Calculations on CdPd₂Pt (space group No. 12) (ε_biax = +1.5% in the (100) plane) with PET-MAD-S 1.6 (machine-learned potential) yield an average of the two in-plane principal stresses (tension taken as positive) of 2.947 GPa.

Calculations on InAgAuPd (space group No. 216) with r2SCAN yield a density of states within about 0.2 eV of the Fermi energy of 0.295 states/eV per atom and an average vF of 12.47 10⁵ m/s.

With PBEsol, we obtain for Zn₃MgS₄ (space group No. 156) (-3.6% [0001] uniaxial strain, lateral dimensions fixed) a strain-induced change in total energy of 11.52 meV per atom and a uniaxial stress σ (positive in tension) of -4.990 GPa.

With HSE06, we obtain for TiHfSr₃O₇ (space group No. 107) a calculated Eg (direct) of 3.668 eV.

With PBEsol, we obtain for In4AlBN6 (space group P3m1) a volume per atom of 13.1 Å³ per atom.

Calculations on 2H-carborundum (space group No. 186) (ε_biax = -1.2% in the (101̄0) plane) with MEAM (force field) (remark: without LO-TO splitting) yield a highest phonon wavenumber at q = 0 (without LO–TO splitting) of 1271 cm⁻¹. In the lab, unstrained SiC (3C (zinc blende), F-43m) shows a highest zone-centre phonon of 797.5 cm⁻¹ (292 K, FTIR reflectance).

With PET-OMat-S (machine-learned potential), we obtain for PtCo₂Fe₃ (space group No. 164) (remark: without LO-TO splitting) a highest phonon wavenumber at q = 0 (without LO–TO splitting) of 258 cm⁻¹.

With r2SCAN, we obtain for Sn₄Ge₂Se₃Te₃ (space group No. 10) a heat of formation of -0.20 eV per atom.

With PBE+D3(BJ), we obtain for ReMo₂WS₈ (space group No. 25) (+2% uniaxial deformation along [100]) a volume per atom of 17.4 Å³ per atom.

With PBEsol, we obtain for wolfram (W) a density of states within about 0.2 eV of the Fermi energy of 0.462 states/eV per atom, an average vF of 8.237 10⁵ m/s, a Hill shear modulus of 156.9 GPa, a Young's modulus E in the Hill approximation of 405.1 GPa, a C11 of 547.0 GPa and a C12 of 211.2 GPa. In experiments on W (Im-3m), the shear modulus is 160.6 GPa (293 K), the Young's modulus is 411 GPa (isotropic), the C11 is 523 GPa (cubic, single crystal, 298 K, adiabatic) and the C12 is 205 GPa (bcc).

With PET-OMat-S (machine-learned potential), we obtain for Sn₄Si (space group No. 166) a B0 of 39 GPa.

With PBE+U, we obtain for CoCd₂Cs₃F₉ (space group No. 38) a unit-cell parameter a of 13.32 angstrom, a b of 6.369 angstrom and a c-axis length of 6.367 angstrom.

With r2SCAN+rVV10, we obtain for GeSb₂Se₄ (space group No. 160) (remark: doubtful: the gap is so narrow that the bands may be inverted) a me* of 0.65 mₑ.

With HSE06, we obtain for LaBiAl2O6 (space group I-42m) a calculated electronic band gap of 3.69 eV.

With GFN1-xTB (tight binding), we obtain for hexagonal diamond elemental silicon a volume per atom of 22.0 Å³ per atom. When Si (Fd-3m) is measured, the volume is 20.02 Å³/atom (diffraction).

With MACE-MPA-0 (machine-learned potential), we obtain for Zn₄CdO₅ (space group No. 44) a B0 of 118 GPa.

With LDA, we obtain for Sn₄Ni₃Pd (space group No. 6) (ε_biax = +2% in the (100) plane) a density of states within about 0.2 eV of the Fermi energy of 0.304 states/eV per atom and an average of the two in-plane principal stresses (tension taken as positive) of 1.519 GPa.

Calculations on ZnCdSiGeO₆ (space group No. 146) with PBEsol yield a volume per atom of 10.8 Å³ per atom.

Calculations on NaCsCl₂ (space group No. 63) with LDA yield a calculated electronic band gap of 4.36 eV.

Calculations on Zn₆S₅Se (space group No. 115) with PBEsol yield a volume per atom of 19.7 Å³ per atom.

Calculations on HgCaF₃ (space group No. 161) with PET-MAD-S 1.6 (machine-learned potential) yield a Hill shear modulus of 18.53 GPa, a Young's modulus E in the Hill approximation of 50.16 GPa, a C11 of 98.37 GPa, a C12 of 62.33 GPa, a C13 of 45.66 GPa and a C33 of 53.67 GPa.

Calculations on manganese metagermanate ilmenite with PBE yield a magnetic moment per atom of 0.00 μB/atom.

Calculations on Ga₈PAs₇ (space group No. 8) (shear strain of +5.4% between the [001] and [010] directions) with MACE-MPA-0 (machine-learned potential) yield a strain-induced change in total energy of 8.290 meV per atom and a shearing stress (τ) of 2.097 GPa.

Calculations on Ru2Co2NiSi10 (space group Cm) with MACE-MPA-0 (machine-learned potential) yield a minimum optical phonon frequency ω_min at the Γ point (imaginary modes negative) of 69.40 cm⁻¹.